Calculations on Pb4SSe2Te (space group P3m1, trigonal) with r2SCAN yield a volume per atom of 38 Å³ per atom.
With MACE-MPA-0 (machine-learned potential), we obtain for In3GaTe2Se2 (space group F222, orthorhombic) ((010) plane strained biaxially by +0.75%) a volume per atom of 31 Å³ per atom.
In the lab, Se (P3121) shows a volume of 27.26 Å³/atom (diffraction). With PBE+D3(BJ), we obtain for Se (space group P3121, trigonal) a volume per atom of 24 Å³ per atom.
With PBE, we obtain for GeSi2O6 (space group C2) a volume per atom of 14 Å³ per atom.
With PBEsol, we obtain for InGa2N3 (space group Cm, monoclinic) ((001) plane strained biaxially by -3%) a volume per atom of 12 Å³ per atom.
Calculations on Sr2TaSnO6 (space group P4/mmm, tetragonal) with r2SCAN yield a volume per atom of 14 Å³ per atom.
With MACE-MPA-0 (machine-learned potential), we obtain for Cd2InGa3O8 (space group R-3m) (-1.2% biaxial strain in the (0001) plane) a volume per atom of 12 Å³ per atom.
Calculations on Ga3Al5N3As5 (space group Cm, monoclinic) ((100) plane strained biaxially by +1.5%) with PBEsol yield a volume per atom of 19 Å³ per atom.
Experimentally, HfPt (Pm-3m) has a volume of 16.85 Å³/atom (diffraction). Calculations on B2 HfPt (space group Pm-3m) with PBE yield a volume per atom of 19 Å³ per atom.
With rigid-ion Morse (force field), we obtain for BaSrZr2O6 (space group I4/mmm, tetragonal) a volume per atom of 15 Å³ per atom.
Calculations on Se2S (space group C2, monoclinic) with r2SCAN+rVV10 yield a volume per atom of 26 Å³ per atom.
Measurements on Ni3Se4 (C2/m) find a volume of 16.79 Å³/atom (diffraction). Calculations on wilkmanite (Ni3Se4) with PET-OMat-S (machine-learned potential) yield a volume per atom of 17 Å³ per atom.
As measured, CdSe (P63mc) has a volume of 28.05 Å³/atom (diffraction). With LDA, we obtain for zinc blende CdSe (space group F-43m, cubic) a volume per atom of 27 Å³ per atom.
Measurements on SrTiO3 (Pm-3m) find a volume of 11.85 Å³/atom (diffraction). With rigid-ion Morse (force field), we obtain for SrTiO3 (space group R3m, rhombohedral) (remark: doubtful) a volume per atom of 12 Å³ per atom.
With PET-OMat-S (machine-learned potential), we obtain for InGaAlAs3 (space group Imm2, orthorhombic) a volume per atom of 26 Å³ per atom.
Calculations on La2PtO4 (space group I4/mmm, tetragonal) with PBEsol yield a volume per atom of 15 Å³ per atom.
With MACE-MPA-0+D3(BJ) (machine-learned potential), we obtain for ScPb2BiO6 (space group Pmm2, orthorhombic) a volume per atom of 15 Å³ per atom.
With PET-OMat-S (machine-learned potential), we obtain for Ta2CrC3 (space group P-3m1, trigonal) a volume per atom of 10 Å³ per atom.
Calculations on Ga2AlP3 (space group I-4m2, tetragonal) with PET-MAD-S 1.6 (machine-learned potential) yield a volume per atom of 20 Å³ per atom.
Calculations on BaCdBiF (space group P4/nmm, tetragonal) (uniaxially strained by +1% along [001]) with PET-MAD-S 1.6 (machine-learned potential) yield a volume per atom of 27 Å³ per atom.
Calculations on Li2NbBiO6 (space group R3, rhombohedral) ((0001) plane strained biaxially by +1.5%) with PBEsol yield a volume per atom of 12 Å³ per atom.
With PBE, we obtain for Zr6BiSb (space group P-6m2, hexagonal) a volume per atom of 23 Å³ per atom.
Experiment gives InSb (F-43m) a volume of 33.85 Å³/atom (diffraction). Calculations on wurtzite InSb (space group P63mc, hexagonal) with revPBE+D3(BJ) yield a volume per atom of 35 Å³ per atom.
Calculations on PtZrP2 (space group P4/nmm, tetragonal) with SevenNet-0 (machine-learned potential) yield a volume per atom of 17 Å³ per atom.